Within GW (G0W0@r2SCAN), ordered Sc0.5Ga0.25Al0.25N in P2/m (+1% strain applied along the [100] axis) is found to have a calculated smallest direct gap of 2.392 eV.

Within PET-OMAD-S (machine-learned potential), Ti2VPd3Ge3 in Amm2 (remark: not the ground state) is found to have a bulk modulus of 162 GPa.

Within Stillinger-Weber (force field), Zn3S2Te in P3m1 is found to have a shear modulus (Hill average) of 36.95 GPa, a Young's modulus (Hill average) of 99.30 GPa, an elastic constant C11 of 190.5 GPa, an elastic constant C12 of 95.00 GPa, an elastic constant C13 of 69.10 GPa and an elastic constant C33 of 131.3 GPa.

TaW2Ru in C2/m was studied in PBEsol, where its density of states within about 0.2 eV of the Fermi level equals 0.735 states/eV per atom, its mean Fermi velocity equals 4.871 10⁵ m/s, its shear modulus (Hill average) equals 126.0 GPa, its Young's modulus (Hill average) equals 330.7 GPa, its Drude plasma energy (mean over directions) equals 6.276 eV and its resistivity times mean free path, ρλ (mean over directions) equals 7.572 10⁻¹⁶ Ω m².

AuInBi in P63mc was studied in MS-B86bl, where its volume equals 26.4 Å³/atom.

Within WC, Cu2In3 in P-3m1 is found to have a density of states within about 0.2 eV of the Fermi level of 0.400 states/eV per atom.

When AuSn (P63/mmc) is measured, the volume is 22.35 Å³/atom (diffraction). delta-AuSn was studied in AM05, where its volume equals 22.4 Å³/atom.

ordered SbSeBr0.25Cl0.75 in P3m1 was studied in HSE06+D3, where its highest zone-centre vibration of the computed cell equals 228.8 cm⁻¹ and its energy of mixing from SbSeCl and SbSeBr in the P3m1 structure equals 0.446 meV/atom.

Cu3Au2Sn in C2/m was studied in r2SCAN, where its volume equals 15.6 Å³/atom.

Within PBEsol, Zr2AuGa in Pmm2 is found to have a density of states within about 0.2 eV of the Fermi level of 0.702 states/eV per atom, a mean Fermi velocity of 3.276 10⁵ m/s, a Drude plasma energy (mean over directions) of 3.656 eV and a resistivity times mean free path, ρλ (mean over directions) of 15.26 10⁻¹⁶ Ω m².

Within LAK, Ba2CrNbO6 in Fm-3m (remark: not the ground state; doubtful: it includes the strain energy of another functional's geometry) is found to have an energy of formation of -3.11 eV/atom.

wolframite-type ScTaO4 in P2/c (-2% strain applied along the [100] axis) was studied in r2SCAN, where its energy relative to the unstrained cell equals 2.407 meV/atom and its uniaxial stress, positive in tension equals -3.241 GPa.

Ag2ZnSiS4 in Pmn21 (-2% biaxial strain in the (001) plane) was studied in PBEsol, where its energy relative to the unstrained cell equals 5.796 meV/atom and its mean in-plane stress, positive in tension equals -2.317 GPa.

Within PET-OMAD-S (machine-learned potential), Pb2CdSnS4 in Pmm2 (remark: without LO-TO splitting) is found to have a top optical phonon of 229 cm-1.

MgPdNiIn in F-43m was studied in HSE06, where its calculated band gap equals 0.00 eV.

Within r2SCAN, In5GaN6 in P3m1 is found to have a calculated smallest direct gap of 0.178 eV.